Calculated properties

We ran PET-OMAD-S (machine-learned potential) on the (010) surface of RhSc<sub>3</sub> (space group Pnma) (8.4 Å film) and found that its surface energy σ is 1.22 J/m2.

We ran HSE on chalcopyrite AgInS2 (space group I-42d) and found that its formation enthalpy is -0.55 eV per atom.

When a Sb atom occupying a Cr lattice site in C15 Cr<sub>2</sub>Ti (1 in 16) is calculated with LDA, the density of electronic states g(E) within roughly 0.4 eV on either side of the Fermi level is 0.832 states/eV per atom.

We ran r²SCAN on a neutral N-on-C antisite defect in FeMn<sub>2</sub>C<sub>6</sub>N<sub>6</sub> (space group P-31m) (30-atom cell) and found that its net spin magnetisation per cell is 1 μB and its maximum local spin moment is 4.432 μB.

We ran HISS+SOC on the (010) surface of strontium metavanadate (space group C2/m) (3.6 Å film) and found that its calculated bandgap is 4.60 eV.

When a Rh atom occupying a vanadium lattice site in D022 vanadium trialuminide (1 in 9) is calculated with GGA-PBEsol, the density of electronic states g(E) within roughly 0.4 eV on either side of the Fermi level is 0.323 states/eV per atom.

We ran HSE on the (110) surface of RhSc<sub>4</sub>Mg<sub>3</sub> (space group P4/mmm) (9.2 Å film) and found that its calculated bandgap is 0.00 eV.

When the (110) surface of Bi<sub>3</sub>CuO<sub>6</sub> (space group P2/m) (12.6 Å film) is calculated with HSE, the conduction band minimum below the vacuum level is 4.48 eV.

We ran GGA-PBEsol on a neutral vanadium-on-Pt antisite defect in PtRhV<sub>2</sub> (space group Cmmm) (32-atom cell, from the pure elements) and found that its formation energy E<sub>f</sub> is 1.63 eV.

We ran GGA-PBEsol on a Rb atom occupying a Ba lattice site in Ruddlesden-Popper barium orthostannate (1 in 10) and found that its substitution energy is 4.38 eV.

We ran HSE06+D3(BJ) on a neutral Pt vacancy (next to 3 Se and 3 Te) in PtSeTe (space group C2/m) (36-atom cell, from the pure elements) (remark: doubtful: it includes the strain energy of another functional's geometry) and found that its formation energy E<sub>f</sub> is 2.52 eV.

In experiments on undoped Zn3V2O8 (Cmce), the band gap is 2.96 eV (powder, UV-vis absorption edge with integrating sphere). We ran GGA-PBEsol on a Ge atom occupying a vanadium lattice site in alpha-zinc orthovanadate (1 in 4) (remark: doubtful: the moment doesn't fit the electron count, so bands are partly filled on this k-mesh) and found that its calculated largest gap near E<sub>F</sub> is 2.677 eV and its calculated electronic gap between occupied and empty levels is 0.000 eV.

As measured, Ga0.25Al0.75As (alloy, F-43m) has a band gap of 2.0 eV (300 K, indirect, Schottky barrier photoresponse). When Al<sub>3</sub>GaAs<sub>4</sub> (space group Pmm2) is calculated with TPSS, the calculated largest gap near E<sub>F</sub> is 1.502 eV and the calculated electronic gap between occupied and empty levels is 1.502 eV.

When the (10-10) surface of K2NbCl6 (space group P-3m1) (11.9 Å film) is calculated with r²SCAN, the surface energy σ is 0.12 J/m2.

We ran HSE06+D3(BJ) on a S atom occupying a Te lattice site in Sb<sub>2</sub>Se<sub>2</sub>Te (space group R3m) (1 in 7) and found that its calculated largest gap near E<sub>F</sub> is 0.375 eV and its calculated electronic gap between occupied and empty levels is 0.375 eV.

We ran GGA-PBEsol on the (111) surface of PuGe<sub>3</sub> (space group Pm-3m) (7.2 Å film) (remark: not the ground state) and found that its total magnetic moment per atom is 1.32 Bohr magnetons per atom.

When Rh<sub>6</sub>Ta<sub>7</sub> (space group R-3m) is calculated with GGA-PBEsol, the mean atomic volume is 15.8 Å³/atom.

When Pb<sub>4</sub>Ag (space group Ccce) is calculated with r²SCAN, the density of electronic states g(E) within roughly 0.4 eV on either side of the Fermi level is 0.458 states/eV per atom.

When a neutral Zn vacancy (site 4 of 7) in Zn<sub>11</sub>PdCa (space group P-1) (26-atom cell) is calculated with HSE, the density of electronic states g(E) within roughly 0.4 eV on either side of the Fermi level is 0.286 states/eV per atom.

We ran PET-MAD-S 1.6+D3(BJ) (machine-learned potential) on TiSi<sub>2</sub>C<sub>3</sub> (space group P3m1) (remark: without LO-TO splitting) and found that its maximum zone-center phonon frequency (no LO-TO splitting) is 857 cm-1.

We ran GGA-PBEsol on a neutral O interstitial defect in Zn<sub>3</sub>Cd<sub>5</sub>S<sub>7</sub>Te (space group Cm) (32-atom cell, from the pure elements) and found that its formation energy E<sub>f</sub> is -0.39 eV.

When Cu<sub>4</sub>Pt (space group I4/m) is calculated with r²SCAN, the formation enthalpy is -0.11 eV per atom.

When a Ta atom occupying a Zr lattice site in Zn<sub>9</sub>Zr<sub>2</sub>Y (space group C2/m) (1 in 6) is calculated with GAM, the density of electronic states g(E) within roughly 0.4 eV on either side of the Fermi level is 0.642 states/eV per atom.

We ran r²SCAN on a (10-10) thin film of Ru<sub>5</sub>W (about 8 Å thick ({11-20} on the underlying hexagonal axes)) and found that its density of electronic states g(E) within roughly 0.2 eV on either side of the Fermi level is 1.211 states/eV per atom.

When an Ag atom occupying a Zn lattice site (site 4 of 6) in Zn<sub>3</sub>MgS<sub>2</sub>Se<sub>2</sub> (space group P3m1) (1 in 18) is calculated with HSE (remark: doubtful: it includes the strain energy of another functional's geometry), the substitution energy is 2.56 eV.

We ran r2SCAN+rVV10 on Al<sub>4</sub>In<sub>4</sub>Se<sub>7</sub>S (space group Pm) and found that its mean atomic volume is 26.6 Å³/atom.

When a (110) thin film of Rh<sub>4</sub>Cr (about 13 Å thick ({210} on the underlying cubic axes), with Co for the outermost Rh) is calculated with GGA-PBEsol, the work function is 4.67 eV.

When a sheet of Nb2Mo3Se10 (space group Cm) (1 layer) is calculated with rVV10, the formation enthalpy is -0.58 eV per atom.

When a neutral Sr vacancy (9-fold site) in Sr2As (space group I4/mmm) (30-atom cell) is calculated with r²SCAN, the maximum host-atom displacement is 0.344 Å.

We ran r²SCAN on a neutral Se vacancy (next to 1 Ga and 1 In) in InGaSe3 (space group Cc) (30-atom cell, from the pure elements) and found that its formation energy E<sub>f</sub> is 1.44 eV.

When the (100) surface of Sc<sub>3</sub>SeS<sub>2</sub> (space group Immm) (5.5 Å film) is calculated with HSE12s, the calculated bandgap is 0.00 eV.

When Al<sub>3</sub>Ni<sub>3</sub>PtCo (space group Amm2) is calculated with r²SCAN, the mean atomic volume is 12.0 Å³/atom.